In the lab, AuZr3 (Pm-3n) shows a = 5.482 Å (A15). At the vdW-DF-cx level, A15 AuZr₃ shows a lattice parameter a of 5.455 Å.

According to GGA-PBEsol, triclinic NaP₂S₆Yb (space group #2) has a spin moment at the Yb site of 0.53 μ_B.

Experimentally, AgI (P63mc) has a bulk modulus of 24 GPa (295 K). According to r²SCAN+rVV10, wurtzite silver monoiodide has an incompressibility of 32 GPa.

At the SCAN level, orthorhombic chromium(III) oxide chloride (space group #59) shows a net magnetization of 1.00 Bohr magnetons per atom.